{"formula": "Mn1 P1", "case": "film with its surfaces parallel to the (100) planes, approx. thickness 8 Å, Te instead of the outermost P", "xc": "HSE06", "calculated E_gap [eV]": 0.00}
{"formula": "MnNiGa", "sg": "P63/mmc", "case": "Cr substituting for Mn, 1 in 12", "xc": "PBEsol", "near-Fermi-level density of states (DOS, window half-width ≈ 0.4 eV) [states/eV per atom]": 0.691, "near-EF spin polarization [%]": -16.74, "net spin magnetic moment per cell [μ_B]": 36.8, "maximum local spin moment [μ_B]": 2.960}
{"formula": "In2GaAlN4", "sg": "P3m1", "case": "neutral Ga vacancy, 32-atom cell", "xc": "revTPSS", "net spin magnetic moment per cell [μ_B]": 3, "maximum local spin moment [μ_B]": 0.495}
{"formula": "ordered HfSe₁.₅S₀.₅", "sg": "P3̄m1, #164", "measured": "HfSe1.5S0.5 (alloy, P-3m1): band gap 1.35 eV (300 K, optical absorption edge)", "xc": "PBE+D3(BJ)", "calculated E_gap [eV]": 0.34}
{"formula": "CaC2-II", "sg": "C2/c", "case": "(010) surface, 8.2 Å film", "xc": "HSE06@PBE", "calculated minimum vertical band gap [eV]": 3.397}
{"formula": "Cd2 Sb2 Sr1(112̄0) surface", "sg": "P3̄m1, #164", "case": "t_film = 7.1 Å", "xc": "r²SCAN", "calculated E_gap [eV]": 0.71}
{"formula": "cubic CdSe", "sg": "F4̄3m, #216", "measured": "CdSe (P63mc): volume 28.05 Å³/atom (diffraction)", "xc": "PBE", "volume [Å3/atom]": 29.9}
{"formula": "MgCdTe2", "sg": "I-42d", "case": "(110) surface, 6.9 Å film", "xc": "PET-OMAD-S+D3(BJ) (machine-learned potential)", "γ_surf [J m-2]": 0.52}
{"formula": "ordered Ta₀.₅Nb₀.₅Ru(1 1 0) surface", "sg": "P4/mmm, #123", "case": "t_film = 10.7 Å", "xc": "rVV10", "remark": "doubtful: it includes the strain energy of another functional's geometry", "γ_surf [J m-2]": 2.54}
{"formula": "Ge5SiN8", "sg": "I-4", "case": "neutral Cu interstitial, 28-atom cell, from the pure elements", "xc": "SevenNet-l3i5 (machine-learned potential)", "ΔEf [eV]": 4.14}
{"formula": "C1 Ge1 Si2(112̄0) surface", "sg": "R3m, #160", "case": "t_film = 8.8 Å", "xc": "PBEsol", "γ_surf [J m-2]": 1.17}
{"formula": "Ge1 N4 Si2(0 1 0) surface", "sg": "P2₁/m, #11", "case": "t_film = 7.4 Å", "xc": "HSE06@PBE", "E_vac − E_CBM [eV]": 4.38}
{"formula": "Ge1 Se6 Sn2", "sg": "P3̄1m, #162", "case": "atomically thin sheet, 2 monolayers", "xc": "HSE06@PBE", "calculated minimum vertical band gap [eV]": 1.128}
{"formula": "zhangpeishanite (BaFCl)", "case": "neutral Ba vacancy, 24-atom cell, μi = μi(pure element)", "xc": "SevenNet-l3i5 (machine-learned potential)", "ΔEf [eV]": 9.99}
{"formula": "RbBSe3", "sg": "P21/c", "xc": "SevenNet-l3i5 (machine-learned potential)", "heat of formation [eV per atom]": -0.56}
{"formula": "Al2 Li1 Na1 Se4", "sg": "C222₁, #20", "case": "neutral Al vacancy (site 1 of 2), 32-atom cell, μi = μi(pure element)", "xc": "PBEsol", "ΔEf [eV]": 4.40}
{"formula": "LiBeAs", "sg": "P4/nmm", "case": "P substituting for As, 1 in 8", "xc": "SevenNet-l3i5 (machine-learned potential)", "energy of substitution [eV]": -0.36}
{"formula": "NiAs-type CrSb(101̄0) surface", "case": "t_film = 6.8 Å", "xc": "PBEsol", "net magnetic moment μ [μB per atom]": 1.49}
{"formula": "Hg1 Mg1 Se4 Zn2", "sg": "Pmm2, #25", "xc": "r²SCAN", "maximum phonon frequency at Γ (simulation cell) [cm⁻¹]": 308.7}
{"formula": "MgCdI4", "sg": "P21/m", "xc": "PET-MAD-S 1.6+D3(BJ) (machine-learned potential)", "bulk modulus [GPa]": 12}
{"formula": "Ge1 Li8 O8 Si1", "sg": "Amm2, #38", "xc": "PBEsol", "volume [Å3/atom]": 9.3}
{"formula": "L12 MnPt₃(1 1 1) surface", "sg": "Pm3̄m, #221", "case": "t_film = 4.4 Å", "xc": "LDA", "near-Fermi-level density of states (DOS, window half-width ≈ 0.2 eV) [states/eV per atom]": 1.219, "near-EF spin polarization [%]": 11.73, "maximum local spin moment [μ_B]": 3.667}
{"formula": "Ba1 S3", "sg": "P4̄2₁m, #113", "measured": "Ba1 S3 (P-421m): band gap 2.51 eV (nanostructure, diffuse reflectance)", "xc": "PBEsol0", "calculated E_gap [eV]": 3.10}
{"formula": "Ga2AlP3", "sg": "P3m1", "case": "neutral Ga vacancy (site 3 of 4), 48-atom cell", "xc": "PBEsol", "remark": "doubtful: the moment doesn't fit the electron count, so bands are partly filled on this k-mesh", "net spin magnetic moment per cell [μ_B]": 0.779, "maximum local spin moment [μ_B]": 0.165}
{"formula": "ordered Zr₀.₇₅Ti₁.₂₅N", "sg": "Amm2, #38", "xc": "PBEsol", "volume [Å3/atom]": 13.4}
{"formula": "Al2 Se4 Zn1", "sg": "I4̄, #82", "case": "Ge replacing Al (site 1 of 2), site fraction 1/10", "xc": "WC", "remark": "doubtful: it includes the strain energy of another functional's geometry", "energy of substitution [eV]": 2.37}
{"formula": "Ag1 Sn2", "sg": "Fm3̄m, #225", "case": "neutral Ag vacancy, 24-atom supercell, Ag-rich conditions", "xc": "PET-OMat-S (machine-learned potential)", "ΔEf [eV]": 0.32}
{"formula": "InN", "sg": "F-43m", "case": "(110) surface, 7.1 Å film", "measured": "bulk InN (zincblende, F-43m): band gap 0.61 eV (direct)", "xc": "PBE+D4", "calculated E_gap [eV]": 0.61}
{"formula": "Ti2NbN3", "sg": "I4/mmm", "case": "(110) surface, 6.4 Å film", "xc": "PBEsol", "γ_surf [J m-2]": 1.47}
{"formula": "Ga1 In2 P3(112̄0) surface", "sg": "P3m1, #156", "case": "t_film = 10.1 Å", "xc": "optB88-vdW", "ionization potential [eV]": 5.23}
{"formula": "RhGe", "sg": "Pnma", "case": "(001) surface, 12.9 Å film", "xc": "PBE", "near-Fermi-level density of states (DOS, window half-width ≈ 0.2 eV) [states/eV per atom]": 0.460}
{"formula": "Rh2 Ti1 W1(1 1 0) surface", "sg": "P4/mmm, #123", "case": "t_film = 3.9 Å", "xc": "PBE", "γ_surf [J m-2]": 2.30}